Simulation summary

When BaPdSiGe2 [No. 107] is calculated with r2SCAN meta-GGA, the ρab (phonon-limited, 300 K) is 18.17 μΩ cm, the phonon resistivity ρph parallel to c at T = 300 K is 32.67 μΩ cm, the λe-ph is 0.523 and the conduction-electron mean free path at 300 K is 7.510 nm.
We ran HISS on Cu2HgSnS4 [I-42m] (-1% uniaxial strain along [110]) and found that its calculated E_gap is 1.4 eV. In experiments on unstrained Cu2HgSnS4 (I-42m), the optical gap is 0.9 eV (at an unstated temperature).
We ran HSE12s+SOC on W2Rh2CuAl3 [No. 99] and found that its volume is 14 Å^3/atom.
When Cu2HgGeSe2Te2 [Fmm2] (-1.6% biaxial strain in the (010) plane) is calculated with DFT-LDA, the density of states within about 0.2 eV of the Fermi energy is 0.082 states/eV per atom, the strain energy is 4.301 meV/atom and the average of the two in-plane principal stresses (tension taken as positive) is -1.762 GPa.
When CaMgS2 [No. 63] is calculated with DFT (PBEsol), the electron effective mass is 0.56 m₀.
We ran B3LYP on RaSrSTe [No. 160] (+3% strain along [0001], no Poisson relaxation) and found that its calculated E_gap is 3.0 eV.
When Ga3Al2N4P [No. 8] is calculated with PET-OMat-S (machine-learned potential), the enthalpy of formation is -0.7 eV per atom.
We ran r2SCAN meta-GGA on MgO [No. 87] and found that its density ρ is 2.381 g cm⁻³, its mean nearest-neighbour distance is 1.927 Å, its length of lattice vector a is 8.097 Å, its c-axis lattice parameter is 3.430 Å and its ⟨dNN⟩ (Mg site, 4-fold coordination) is 1.975 Å. Experiment gives MgO (periclase, Fm-3m) a density of 3.6 g/cm³ (specific gravity).